We ran MS-B86bl on tetragonal vanadium nitride (V$_4$N$_3$) (I4/mmm, #139) and found that its density of states within about 0.2 eV of the Fermi energy is 0.570 states/eV per atom.
We ran WC on tetragonal scandium titanium nitride (ScTiN$_2$) (P4/mmm, #123) (same cell size and shape as ScZrN$_2$) and found that its density of states within about 0.2 eV of the Fermi energy is 0.349 states/eV per atom and its mean magnitude of the group velocity on the Fermi surface is 5.546 10⁵ m/s.
We ran DFT-LDA on ZrAu3 (Pmmn) and found that its density of states within about 0.2 eV of the Fermi energy is 0.509 states/eV per atom.
We ran HSE06 hybrid DFT on orthorhombic Nb-Fe compound Nb$_8$Fe (Fmmm, #69) and found that its density of states within about 0.2 eV of the Fermi energy is 0.785 states/eV per atom.
We ran DFT-LDA on tetragonal Mg-Ni-Al compound MgNi$_2$Al (P4/mmm, #123) and found that its density of states within about 0.2 eV of the Fermi energy is 0.486 states/eV per atom and its mean magnitude of the group velocity on the Fermi surface is 5.128 10⁵ m/s.
We ran HSE06 hybrid DFT on rhombohedral titanium tungsten carbide (Ti$_2$W$_2$C$_3$) (R-3m, #166) and found that its density of states within about 0.2 eV of the Fermi energy is 0.416 states/eV per atom.
When tetragonal lanthanum nickel phosphide (La$_2$Ni$_4$P$_3$) (I-4m2, #119) is calculated with GGA-PBEsol, the density of states within about 0.2 eV of the Fermi energy is 0.291 states/eV per atom, the G$_H$ is 69.08 GPa, the VRH Young's modulus is 178.5 GPa, the elastic stiffness coefficient c$_{11}$ is 243.5 GPa, the elastic stiffness coefficient c$_{12}$ is 85.88 GPa and the elastic stiffness coefficient c$_{13}$ is 95.08 GPa.
When cubic manganese iron gallium oxide (Mn$_6$FeGaO$_2$) (Fm-3m, #225) is calculated with r2SCAN meta-GGA, the density of states within about 0.2 eV of the Fermi energy is 0.445 states/eV per atom, the electron spin polarization in an energy window around E$_F$ is -43.55 % and the largest local spin magnetic moment μ$_{spin}$ is 3.568 Bohr magnetons.
When cubic Mn-Ga compound MnGa$_4$ (Im-3m, #229) (+4.5% shear deformation between [110] and [001]) is calculated with DFT-LDA (remark: not the ground state), the density of states within about 0.2 eV of the Fermi energy is 0.541 states/eV per atom, the electron spin polarization in an energy window around E$_F$ is 34.33 % and the largest local spin magnetic moment μ$_{spin}$ is 0.447 Bohr magnetons. When unstrained MnGa4 (cubic PtHg4 type, Im-3m) is measured, the ordered moment is 0.8 μB (for Mn, 1.5 K, neutron powder diffraction).
We ran GGA-PBEsol on In5N2Sb3 (Imm2) (+1.6% uniaxial strain along [010], other dimensions held) and found that its density of states within about 0.2 eV of the Fermi energy is 0.269 states/eV per atom, its energy relative to the unstrained structure is 2.369 meV per atom and its uniaxial stress σ (positive in tension) is 2.119 GPa.
When trigonal Ir-Ni-Cu compound Ir$_4$NiCu (P3m1, #156) (same cell size and shape as Co$_4$NiCu) is calculated with r2SCAN meta-GGA, the density of states within about 0.2 eV of the Fermi energy is 0.921 states/eV per atom.
We ran r2SCAN meta-GGA on alpha-NbPt$_3$ (biaxial ε$_∥$ = +1%, (001) plane) and found that its density of states within about 0.2 eV of the Fermi energy is 0.559 states/eV per atom, its energy relative to the unstrained structure is 4.167 meV per atom and its mean in-plane stress σ$_∥$ (positive = tensile) is 4.255 GPa.